DFT results

Formula  Space group  Case  Method  Remark  Result  expt.
Cu3NbTe2S2  Cmm2  at 300 K  DFT (r2SCAN)  -  κ_ph ∥ a 5.5 W/mK; κ_L along b 5.4 W/mK; lattice thermal conductivity κ_l in the c direction 5.0 W/mK  -
LaBiSnO6  P-31c  at 600 K  DFT (r2SCAN)  -  phonon frequency below which 50% of the heat is carried for a grain size of 100 nm 62 cm⁻¹; phonon frequency below which 90% of the heat is carried for a grain size of 100 nm 249 cm⁻¹  -
Sr2NiMoO6  Fm-3m  -  r2SCAN+U  -  calculated band gap 2.7 eV  Sr2NiMoO6 (I4/m): band gap = 2.1 eV (nanostructure, optical absorption)
Sr2Zn2O2TeS  P3m1  -  HSE06 with spin–orbit coupling  -  undoped Seebeck coefficient α at 900 K (scattering rate ∝ DOS) -314 μV K⁻¹  -
ordered Cd0.5Zn0.5S  Cm  -  DFT (r2SCAN)  signs depend on the cell's orientation  ionic Pockels coefficient r11 -0.84 pm/V; ionic Pockels coefficient r42 0.90 pm/V; ionic Pockels coefficient r23 0.59 pm/V; ionic Pockels coefficient r31 0.54 pm/V; ionic Pockels coefficient r53 0.44 pm/V; ionic Pockels coefficient r33 -0.41 pm/V  -
BaSr2AlO4F  I4/mcm  electron transport  r2SCAN with spin–orbit coupling  -  (S²σ/τ)_max at T = 300 K 11 ×10¹⁰ W/(m K² s); (S²σ/τ)_max at T = 600 K 29 ×10¹⁰ W/(m K² s); (S²σ/τ)_max at T = 900 K 40 ×10¹⁰ W/(m K² s)  -
Bi3ScS6  R-3  electron transport  HSE06 with spin–orbit coupling  -  thermopower at 600 K for a doping level of 1e+18 cm⁻³ -669 μV K⁻¹; thermopower at 600 K for a doping level of 1e+19 cm⁻³ -471 μV K⁻¹; thermopower at 600 K for a doping level of 1e+20 cm⁻³ -273 μV K⁻¹; thermopower at 600 K for a doping level of 1e+21 cm⁻³ -75 μV K⁻¹  -
WF5  C2/c  -  r2SCAN+U+rVV10 and HSE06  -  low-frequency dielectric constant 6  -
CaB4O7  Pmn21  electrons  HSE06 with spin–orbit coupling  -  thermopower at 600 K for a doping level of 1e+18 cm⁻³ -668 μV K⁻¹; thermopower at 600 K for a doping level of 1e+19 cm⁻³ -470 μV K⁻¹; thermopower at 600 K for a doping level of 1e+20 cm⁻³ -276 μV K⁻¹; thermopower at 600 K for a doping level of 1e+21 cm⁻³ -110 μV K⁻¹  -
SrLuCuS3  Cmcm  -  DFT (r2SCAN)  -  position of the strongest infrared absorption band 191 cm⁻¹; integrated IR intensity (strongest peak) 669 km/mol; total IR intensity 1957 km/mol; highest polar LO phonon frequency 300 cm⁻¹  -
Ba3SrIrO6  R-3c  -  DFT (r2SCAN)  may be too low, without LO-TO splitting  highest phonon frequency ω_max 558 cm⁻¹  -
HgGeSe  Pmn2_1  electron transport  r2SCAN with spin–orbit coupling  The undoped crystal's own electrons and holes change the coefficient by 10 μV/K or more up to 10¹⁹ per cm³ at 600 K and up to 10¹⁹ at 900 K, and the second set's often at heavier doping and lower temperature too. Those values hang on the gap, and on giving electrons and holes the same relaxation time. r2SCAN usually makes a gap too narrow. HSE06 gives these bands a gap of 0.45 eV  highest power factor normalised by the relaxation time at 300 K with a Seebeck coefficient of magnitude no less than 100 microvolts per K 6.9 ×10¹⁰ W/(m K² s); highest power factor normalised by the relaxation time at 600 K with a Seebeck coefficient of magnitude no less than 100 microvolts per K 23 ×10¹⁰ W/(m K² s); highest power factor normalised by the relaxation time at 900 K with a Seebeck coefficient of magnitude no less than 100 microvolts per K 62 ×10¹⁰ W/(m K² s)  -